Calculated properties

Formula	Space group	System	expt.	Theory	Remark	Theoretical E_g [eV]
rhombohedral HgS (mercury sulfide)	R3m	-	HgS (cinnabar (alpha), P3121): band gap 2.1 eV (direct)	AK13	-	0.59
orthorhombic Cs3Na6SbAs2O12	I222	applied [010]–[001] shear of +4.5%	-	hybrid DFT (HSE06)	-	4.64
monoclinic Fe2Pt3Pd7	C2/m	-	-	r2SCAN+rVV10	-	0.00
monoclinic C2HgN2Te2	C2/m	-	-	r2SCAN+D4	-	1.34
orthorhombic Co2Ag3Cu3	Amm2	applied [010]–[001] shear of +3%	-	PBEsol+DMFT	-	0.00
C10H4N2S2	P-1	at 2 GPa	-	DFT (LDA)	-	1.42
monoclinic Cu2AlGaTe4	Pc	-	Cu2AlGaTe4 (alloy, I-42d): band gap 1.45 eV (nanostructure)	hybrid DFT (HSE06)	-	1.52
trigonal CdZn2O3	P3m1	-	-	BEEF-vdW	-	0.00
triclinic C7H11NO5	P-1	uniaxially strained by +2% along [010]	-	HSE06+D3(BJ)	-	3.89
TiSnPtS6	P3m1	+1.6% biaxial strain in the (0001) plane, other dimensions held	-	r2SCAN+rVV10	-	0.50
trigonal TaPt4S7Se3	P3m1	-	-	MS0	-	0.00
cubic Ag3SbO4	P-43n	-	-	DFT (r2SCAN)	-	0.00
hexagonal Ge3SiC4	P-6m2	uniaxially strained by +2% along [11-20]	-	evGW@r2SCAN	-	2.16
zeta′-Au5Sn	-	under biaxial strain of -4.5% in the (11-20) plane	unstrained Au5Sn (R32): band gap 0 eV (a metal, no gap)	DFT (LDA)	-	0.00
InGaAlSb3	Cm	+3% uniaxial strain along [001], other dimensions held	-	DFT-PBEsol	doubtful: the gap is so narrow that the bands may be crossed or inverted	0.03
monoclinic Ag2CuS2	P2_1/c	-	-	rMS-RPBEl	-	0.00
tetragonal AlTaNi2	P4/mmm	-	AlTaNi2 (Heusler, Fm-3m): band gap 0 eV (a metal, no gap)	HSEsol	-	0.00
tetragonal Ba2CoPtN	P4/mmm	-	-	TM	not the ground state; doubtful	0.00
tetragonal MgCdS2	P4/mmm	-	-	v2-sregTM	-	0.68
rhombohedral VCo5Al2	R-3m	-	-	hybrid DFT (HSE06)	-	0.00
orthorhombic C4H6N2Te2Si	Pmmn	at 1 gigapascals	-	GW (G0W0 from HSE06)	-	4.96
monoclinic BaTa2Se2S4	Cm	at 0.5 gigapascals	-	evGW0@r2SCAN	-	2.07
Y3Zn2Ga	P-3m1	+0.8% biaxial strain in the (0001) plane	-	HSEsol	-	0.00
cubic TiS2	Fd-3m	+3.38% shear strain between [001] and [110]	unstrained TiS2 (1T, P-3m1): band gap 0.17 eV	DFT (r2SCAN)	-	0.00